DFT results

zircon ErO₄V | r2SCAN meta-GGA | cell volume per atom 13 Å^3/atom; vs experiment: volume = 13.17 Å³/atom (diffraction)
AgSbTe (space group Pnma, No. 62) | r2SCANh | theoretical min. direct gap 0.21 eV | density ρ 5.95 g cm⁻³ | formation energy with respect to competing phases 15 meV atom⁻¹
CuK₂S₄V (space group Fddd, No. 70) | HSE06 hybrid DFT | theoretical min. direct gap 2.51 eV
Rb2PtTe2 (space group Immm) | r2SCANh | magnetic moment 0.0 μB/atom
As2TeS2 (space group C2/m) | r2SCAN+rVV10 | magnetic moment 0.0 μB/atom
orthorhombic perovskite O₃SrZr (space group Pnma, No. 62), (010) face | r2SCAN meta-GGA | γ_surf 1.2 J m-2
CsCl-type FeRh | r2SCAN meta-GGA | modulus of rigidity (G) 86 GPa | Young's modulus 229 GPa; vs experiment: Young's modulus = 170 GPa (measured Young's modulus)
VRu3 (space group P63/mmc) | r2SCAN meta-GGA | magnetic moment 0.1 μB/atom
chalcopyrite CdGeP₂ (space group I4̄2d, No. 122), (102) face | r2SCAN meta-GGA | γ_surf 0.7 J m-2
In₃Mg₅ (space group Fmmm, No. 69), (001) face | r2SCAN meta-GGA | γ_surf 0.6 J m-2
LaPdCuSi2 (space group I-4m2), (103) surface | r2SCAN meta-GGA | γ_surf 1.2 J m-2
CaPRbS₄ (space group P2₁/m, No. 11) | diffusion Monte Carlo on cohesion (with LDA's fixed nodes) | DMC cohesive energy 3.85 eV/atom
Co₃Ga₁₆Y₄ (space group P4/mmm, No. 123) | r2SCAN meta-GGA | bulk modulus B0 97 GPa
perovskite O₃RuY | r2SCAN, by a search for non-collinear orders | net magnetic moment (non-collinear calculation) 0.00 μB per formula unit
κ-Mo₄O₃Zr₉ | r2SCAN meta-GGA | bulk modulus B0 165 GPa
Cr₂V₃ (space group I4/mmm, No. 139) | r2SCAN meta-GGA | theoretical band gap Eg 0.0 eV